Formula & Symmetry & System & experiment & Theory & Remark & Result \\
\hline
BSb$_3$As$_4$ & #38 & - & - & PBEsol & - & volume 22.8 Å³/atom \\
fcc cobalt & - & - & Young's modulus = 199.7 GPa (β (fcc), 298 K), C11 = 225 GPa (298 K); Co (P63/mmc): shear modulus = 75 GPa & LDA & - & density of states within about 0.2 eV of the Fermi level 1.302 states/eV per atom; mean Fermi velocity 3.378 10⁵ m/s; spin polarisation near the Fermi level -48.43 %; shear modulus (Hill average) 123.5 GPa; Young's modulus (Hill average) 320.2 GPa; elastic constant C11 348.9 GPa \\
ordered Ge$_{0.75}$Si$_{0.25}$O$_2$ & #12 & uniaxial [100] strain of -2.4% & - & PBEsol & - & energy relative to the unstrained cell 3.446 meV/atom; uniaxial stress, positive in tension -5.101 GPa \\
SnGe$_2$ & #58 & - & - & PBEsol & - & volume 23.5 Å³/atom \\
Sr$_2$HfSnO$_6$ & #87 & uniaxial [110] strain of +1% & - & SevenNet-0+D3(BJ) (machine-learned potential) & - & volume 13.7 Å³/atom \\
Hg$_3$Al$_2$S$_6$ & #146 & - & - & r²SCAN & - & density 5.215 g/cm³; mean distance to the nearest neighbour 2.340 Å; lattice constant a 6.992 Å; lattice constant c 19.14 Å; mean distance from the Hg site to its 4 nearest neighbours 2.561 Å \\
MgZnO2 & Pmc21 & +3% uniaxial strain along [100], other dimensions held & Mg0.5Zn0.5O (alloy): band gap = 4.5 eV (film) & r²SCAN & - & computed band gap 2.56 eV \\
ordered Hf$_{0.25}$Zr$_{0.75}$N & #12 & uniaxial [010] strain of +0.8% & - & PBEsol & - & volume 11.7 Å³/atom \\
LaRu3As2 & P6/mmm & +1.6% biaxial strain in the (0001) plane, other dimensions held & - & MACE-MPA-0 (machine-learned potential) & - & energy relative to the unstrained cell 8.826 meV/atom; mean in-plane stress, positive in tension 4.752 GPa \\
ordered Si$_{0.5}$Sn$_{0.5}$ & #221 & - & - & PBE & - & density of states within about 0.2 eV of the Fermi level 0.552 states/eV per atom; mean Fermi velocity 13.15 10⁵ m/s; energy relative to the P-3m1 structure 281.1 meV/atom \\
CuCrS$_2$ (copper chromium disulfide) & #160 & under biaxial strain of +1% in the (0001) plane & - & PBEsol & without LO-TO splitting & highest zone-center phonon frequency 401 cm-1 \\
6H-SiC & P63mc & +0.8% biaxial strain in the (0001) plane & unstrained SiC (6-layer polytype, P63mc): volume = 10.36 Å³/atom (diffraction) & GFN1-xTB (tight binding) & - & volume 11.4 Å³/atom \\
TiNbRu$_2$ & #51 & - & - & PBE & - & longest distance from Ru to its first shell of neighbours 3.088 Å \\
ScInN2 & Cm & - & - & PBEsol & - & computed smallest direct gap 1.403 eV \\
Al$_3$P$_2$As & #156 & - & - & LDA & - & bulk modulus 84 GPa \\
Ba (barium) & #139 & - & Ba (Im-3m): volume = 62.50 Å³/atom (5 K, diffraction) & PBEsol & - & volume 58.6 Å³/atom \\